First-principles data

Within r2SCAN+rVV10, SiH in P-3m1 is found to have an a of 3.865 Å, a unit cell dimension c of 4.961 Å, a ρ_calc of 1.506 g/cm^3 and an average nearest-neighbor distance ⟨dNN⟩ of 1.490 Å. In experiments on SiH (P-3m1), a = 3.83, c = 5.4 Å (diffraction).